BaIrPtS6 (P312)
functional: MACE-MPA-0 (machine-learned potential)
lowest zone-centre optic mode frequency (negative when imaginary): -28.65 1/cm

CdSnS (P3m1), -1.2% biaxial strain in the (0001) plane
functional: CHGNet 0.3.0 (machine-learned potential)
strain energy Es: 0.638 meV per atom
mean biaxial stress (tension positive): -0.302 GPa

GePtO4 (I41md)
functional: PBEsol
cell volume per atom: 10.1 Å³/atom

La4PTe3 (I4/mmm)
functional: PET-OMat-S (machine-learned potential)
Voigt–Reuss–Hill shear modulus: 24.00 GPa
Young's modulus E in the Hill approximation: 62.86 GPa
energy relative to the Cmmm phase: 43.59 meV per atom
Poisson's ratio (Hill): 0.310
longitudinal sound velocity vl (polycrystalline): 3.753 km s⁻¹
vt (polycrystal): 1.971 km s⁻¹

Ag4ScGaB2S8 (C2)
functional: PBEsol
formation energy: -0.55 eV per atom

L10 VRh
functional: WC
average DOS within approximately ±0.2 eV of the Fermi level: 1.103 states/eV per atom
mean Fermi velocity ⟨vF⟩: 4.340 10⁵ m/s

Ag2InGaS4 (P-3m1)
functional: HSE06
calculated Eg: 1.91 eV

ordered In0.5Ga0.5P (P3m1)
functional: HSE06
calculated smallest direct gap: 1.449 eV
experiment: In0.5Ga0.5P (alloy, F-43m): band gap = 1.9 eV (298 K, direct, random alloy (disordered Ga/In))

VMoP2 (P-6m2)
functional: LDA
average DOS within approximately ±0.4 eV of the Fermi level: 0.545 states/eV per atom

Pd6Au5Ag (P2/m)
functional: PBEsol
formation energy: -0.08 eV per atom

TaGe2 (Pnma), +1.5% strain applied along the [100] axis
functional: PBEsol
cell volume per atom: 16.7 Å³/atom
experiment: unstrained TaGe2 (P6222): volume = 15.79 Å³/atom (diffraction)

SrO4 (C2/c)
functional: r²SCAN
cell volume per atom: 12.4 Å³/atom

Tl8Al (I4/mmm), on the lattice of In8Al
functional: LDA
average DOS within approximately ±0.2 eV of the Fermi level: 0.409 states/eV per atom

Zr3TiC2Ga2 (P3m1)
functional: r²SCAN
formation energy: -0.84 eV per atom

GdCoGe3 (I4mm)
functional: HSE06
average DOS within approximately ±0.2 eV of the Fermi level: 0.246 states/eV per atom
spin polarisation near the Fermi level: -3.43 %
largest on-site spin moment: 7.104 Bohr magnetons

La3Fe2Ge2 (Immm)
functional: HSE06
average DOS within approximately ±0.2 eV of the Fermi level: 0.457 states/eV per atom

Ba3CoNb2O9 (P-3m1)
functional: PBEsol
unit-cell parameter a: 5.718 angstrom
lattice constant c: 7.023 angstrom
calculated density: 6.686 g cm⁻³
nearest-neighbor distance averaged over all atoms: 2.153 angstrom
minimum first-shell distance around Nb: 1.930 angstrom
largest Nb–ligand distance in the first coordination shell: 2.072 angstrom
experiment: a = 5.771, c = 7.081 Å (0.244 K, neutron powder diffraction)

GeH8 (I-4m2), at 1 GPa
functional: r2SCAN+D3(BJ)
remark: doubtful: two programs disagree under rev-vdW-DF2
cell volume per atom: 9.6 Å³/atom

TaVSSe3 (P3m1)
functional: LDA
average DOS within approximately ±0.2 eV of the Fermi level: 0.661 states/eV per atom
largest on-site spin moment: 0.000 Bohr magnetons

TiTaO4 (P2_1/c)
functional: HSE06
largest on-site spin moment: 0.859 Bohr magnetons

Co3PdNi2 (P2/m)
functional: r²SCAN
cell volume per atom: 11.5 Å³/atom

antipolar orthorhombic ZrO2, +1.6% equibiaxial strain in (001), other strain components zero
functional: PET-OMAD-S (machine-learned potential)
strain energy Es: 8.046 meV per atom
mean biaxial stress (tension positive): 7.098 GPa

Mo3Sb (Pm-3n), (001) biaxial strain, ε = +3%
functional: PET-MAD-S 1.6 (machine-learned potential)
cell volume per atom: 17.3 Å³/atom

MnN (I4/mmm), +2% biaxial strain in the (100) plane, other dimensions held
functional: r²SCAN
calculated Eg: 0.00 eV